Simulation summary

r2SCAN meta-GGA predicts that ordered CuTe0.5S0.5 (space group P-4m2) has a volume of 20.6 Å³/atom.

r2SCAN meta-GGA predicts that intermetallic Sr5Sn3 (space group I4/mcm) has a magnetic moment of 0.00 μB per atom.

r2SCAN meta-GGA predicts that intermetallic Fe5Ni2 (space group C2/m) has a largest local moment of 2.94 μ_B, a net magnetization of 2.24 T, a spin polarization ratio at the Fermi energy (absolute value) of 66 % and an energy by which FM order is favored over the best competing order of 107 meV per magnetic atom.

r2SCAN meta-GGA gives Co2FeO4 (cobalt iron oxide) (space group Imma) a ρ of 5.70 g/cm^3, an energy above the convex hull of competing phases of 38 meV per atom and an atomisation energy per atom of 5.06 eV/atom.

AFQMC on cohesion (with the RPA's size correction) gives CsSbO2 (space group C2/c) an AFQMC atomization energy per atom of 3.90 eV/atom and a correlation share of E_coh of 53 %.

r2SCAN meta-GGA gives PrFe4As12 (praseodymium iron arsenide) (space group Im-3) an E_form of -0.31 eV/atom.

r2SCAN+U gives KMn3O6 (potassium manganese oxide) (space group C2/c) (remark: the magnetic order is undecided) a largest local moment of 3.34 μ_B, a net magnetization of 0.822 T and an energy by which FM order is favored over the best competing order of 0.0 meV per magnetic atom.

r2SCAN meta-GGA gives intermetallic Ta5Ga3 (space group I4/mcm) a shear modulus of 111 GPa and a modulus of elasticity in tension of 281 GPa.

r2SCAN meta-GGA gives a (001) slab of Y3GeSe2 (space group Immm) a work function of 2.52 eV.

r2SCAN+U gives TmCrF6 (thulium chromium fluoride) (space group Fm-3m) a ρ of 4.25 g/cm^3 and an energy above the convex hull of competing phases of 39 meV per atom.

G₀W₀@HSE06 with spin-orbit coupling predicts that Li2HgSnSe4 (lithium mercury tin selenide) (space group I-42m) has an E_inv (G0W0, negative for inverted bands) of 2.26 eV and a G₀W₀ margin of the topological class of 2.26 eV.

the RPA on the volume (on r2SCAN's orbitals) predicts that behoite (Be(OH)2) has a RPA equilibrium volume of 7.50 Å³/atom. Experiment gives it a volume of 7.38 Å³/atom (diffraction).

r2SCAN meta-GGA gives Ca2Al3Si (space group R-3m) a volume of 20.2 Å³/atom.

r2SCAN meta-GGA predicts that a (114) slab of intermetallic Fe7Ga (space group I4/mmm) has a surface energy σ of 2.30 J/m2.

HSE06 hybrid DFT gives BaTe2O6 (space group Cmcm) a calculated band gap Eg of 3.37 eV.

HSE06 hybrid DFT predicts that K2NaAs (potassium sodium arsenide) (space group P63/mmc) has a calculated minimum direct energy gap of 0.75 eV.